DFT results

AuCd-type MoPt by r2SCAN+D3 => volume 14.9 Å³ per atom
AgBiP₂Se₆ (space group R3̄) by HSE06+D3 => computed band gap 2.05 eV; vs measured: band gap 1.44 eV (single crystal, optical transmission)